| formula | space group | case | lab value | theory | remark | result |
|---|---|---|---|---|---|---|
| Nd4Zn3Ga | R-3m | - | - | r²SCAN, harmonic | - | maximum phonon wavenumber at the r2SCAN level 154 cm⁻¹; min. cell-doubling phonon freq. (r2SCAN, imaginary as negative) 22 cm⁻¹; upper edge divided by lower edge of the lowest-frequency gap in the r2SCAN phonon spectrum (set to 1 without a gap) 1; single-axis r.m.s. atomic displacement √⟨u²⟩ of Zn at T = 0 K (r2SCAN meta-GGA) 0.0564 Å; average vibrational frequency of Zn (r2SCAN) 94 cm⁻¹; Zn-sublattice mean force constant at the r2SCAN level 37 N/m |
| Ca3AsP2 | P-62m | - | - | r²SCAN+rVV10 | - | net magnetization 0.00 μB/atom |
| Ta4GeB(102) slab | P4/mcc | - | - | r²SCAN | - | surface formation energy 2.74 J m-2 |
| ErFe2Al | Pmma | - | - | r²SCAN | - | formation enthalpy -0.26 eV per atom |
| NiAs-type MnSb | P63/mmc | (10-12) surface | - | r²SCAN | - | electron work function 4.38 eV |
| KPb | I41/acd | - | - | phonons at Γ and the response to a field (r²SCAN) | - | static permittivity entered in the AMSET transport calculation 16.7; effective phonon energy for polar optical scattering 11 meV |
| lakargiite (calcium zirconium oxide) | - | (001) slab | - | r²SCAN | - | ionization energy 6.13 eV |
| LaCa2N2 | R-3m | - | - | GGA-PBEsol | - | net magnetization 0.00 μB/atom |
| GaZnAsS | R3m | temperature: 300, mass of: Ga, mass: 27.0 | - | Boltzmann equation in r²SCAN+rVV10, with Ga's mass set to 27 | - | coherence fraction κC/(κP + κC) at 300 K from r2SCAN BTE calculations with one element's mass modified 0.00 %; Γ_4ph/Γ_total of heat-carrying phonons at 300 K (r2SCAN, BTE, mass of one element changed) 12.0 %; mean free path above which phonons carry half of the heat at 300 K (Boltzmann transport equation, r²SCAN, altered mass for one element) 224.6 nm; r2SCAN phonon thermal conductivity in the a direction at 300 K from Boltzmann transport theory with one element's mass artificially altered 23.01 W m-1 K-1; κL along b at 300 K (r2SCAN, phonon BTE, modified mass for one element) 23.01 W m-1 K-1; r²SCAN Boltzmann transport lattice thermal conductivity κ_lat along c at 300 K with an artificial mass for one element 21.27 W m-1 K-1 |
| SrTi4O9 | P4/n | temperature: 300 | - | HSE | - | κL along c at 300 K (HSE06, phonon BTE) 2.66 W m-1 K-1 |
| cobalt(II) telluride | P63/mmc | - | - | r²SCAN+rVV10 | - | fraction of incident solar radiation absorbed by a flat surface 48 %; visible light transmission (VLT) at 200 nm film thickness 0.00 %; localised surface plasmon Q factor (−ε1/ε2) for 555 nm light 0.00; reflectance at 555 nm 49 % |
| Mn3LiO6 | C2/c | - | - | r²SCAN | - | bulk modulus K 124 GPa |
| Cr2ScSbO8 | Cm | - | - | r²SCAN+U | - | elastic shear modulus 56 GPa; modulus of elasticity in tension 150 GPa |
| CrScBr6 | P-31c | - | - | r²SCAN+U+rVV10 | without scattering by spins | lattice thermal conductivity along the a axis at 300 K from the Boltzmann transport equation with r2SCAN+U 2.85 W m-1 K-1; r2SCAN+U phonon thermal conductivity in the b direction at 300 K from the Boltzmann transport equation 2.85 W m-1 K-1; κL along c at 300 K (r2SCAN+U, phonon BTE) 0.63 W m-1 K-1; average lattice thermal conductivity of the isotopically pure crystal at 300 K (BTE, r2SCAN+U) 2.12 W m-1 K-1; highest directional κL at 300 K (vdW-corrected r²SCAN+U) 2.85 W m-1 K-1 |
| Ga3Nb2 | P4/m | - | - | r²SCAN | - | volume 16.2 A^3/atom |
| Rb6Si10O23 | Amm2 | - | - | r²SCANh | - | net magnetization 0.00 μB/atom |
| double perovskite cesium sodium bismuth chloride | - | - | - | HSE | - | theoretical Eg^dir 4.85 eV |
| wurtzite MgS | P63mc | - | MgS (Fm-3m): volume 17.61 Å³/atom (diffraction) | r²SCAN | - | volume 22.7 A^3/atom |
| GaNa3S3(001) slab | P21/c | - | - | r²SCAN | - | surface formation energy 0.33 J m-2 |
| ScBC | Cmcm | - | - | r²SCAN | - | elastic shear modulus 105 GPa; modulus of elasticity in tension 257 GPa |
| V3TiC4 | I4/mmm | - | - | r²SCAN | - | mass density 5.62 g cm⁻³; decomposition energy ΔEd (compound minus competing phases) 62 meV atom⁻¹; cohesive energy (E_coh) 6.78 eV per atom; total density of states (TDOS) at EF 0.50 per eV per atom |
| NdPt3B | P4mm | (110) surface | - | r²SCAN | - | surface formation energy 1.51 J m-2 |
| CaSr2P2 | Cmc21 | - | - | r²SCAN+rVV10 | - | lattice thermal conductivity along the a axis at 300 K from the Boltzmann transport equation with r2SCAN 2.34 W m-1 K-1; b-axis lattice thermal conductivity at 300 K from the Boltzmann transport equation with r2SCAN 1.74 W m-1 K-1; lattice contribution to the c-axis thermal conductivity at 300 K from Boltzmann transport theory at the r2SCAN level 1.79 W m-1 K-1; κ-weighted median phonon MFP (r2SCAN, BTE, 300 K) 40.5 nm; Tr(κL)/3 of the isotopically pure material at 300 K (BTE, r2SCAN functional) 1.96 W m-1 K-1; proportion of heat-carrying phonon scattering due to four-phonon interactions in an r2SCAN BTE calculation at 300 K 5.0 % |
| AlMn5(100) slab | Cmmm | - | - | r²SCAN | - | surface formation energy 1.67 J m-2 |
| YAM (yttrium aluminum monoclinic) | - | - | - | r²SCAN | - | κ-weighted median phonon MFP (r2SCAN, BTE, 300 K) 28.8 nm; proportion of heat-carrying phonon scattering due to four-phonon interactions in an r2SCAN BTE calculation at 300 K 19.9 % |
| Zr3GeO | Cmcm | - | - | r²SCAN | - | mass density 7.17 g cm⁻³; decomposition energy ΔEd (compound minus competing phases) 26 meV atom⁻¹; cohesive energy (E_coh) 6.37 eV per atom; total density of states (TDOS) at EF 0.35 per eV per atom |
| CuGdS2(102) slab | P21/c | - | - | r²SCAN | - | surface formation energy 0.51 J m-2 |
| calcium metagermanate wollastonite | P-1 | - | - | DD-RSH-CAM with spin-orbit coupling | - | theoretical Eg^dir − Eg (DD-RSH-CAM) 0.12 eV |
| CaAu2 | Imma | - | - | the Boltzmann equation for a metal (r²SCAN, scaled by Ziman's formula, with PBEsol's spin-orbit correction) | - | ρph(77 K) from Ziman's formula (r2SCAN, with any SOC correction) 3.09 micro-ohm cm |
| Ni3HfGe2 | C2/m | - | - | r²SCAN | - | mass density 10.11 g cm⁻³; decomposition energy ΔEd (compound minus competing phases) 45 meV atom⁻¹; cohesive energy (E_coh) 5.17 eV per atom; total density of states (TDOS) at EF 0.47 per eV per atom |
| InV2C | P63/mmc | - | - | r²SCAN | - | London magnetic penetration depth of the defect-free crystal 62 nm; clean-limit coherence length (r2SCAN, with any SOC correction) 3221 nm; r2SCAN λ⟨ω²⟩ with spin-orbit correction where applied 519 meV²; logarithmic average phonon frequency ω_log in r2SCAN, including any spin-orbit correction 29.9 meV |
| V7Co6 | R-3m | - | - | r²SCAN | - | formation enthalpy -0.08 eV per atom |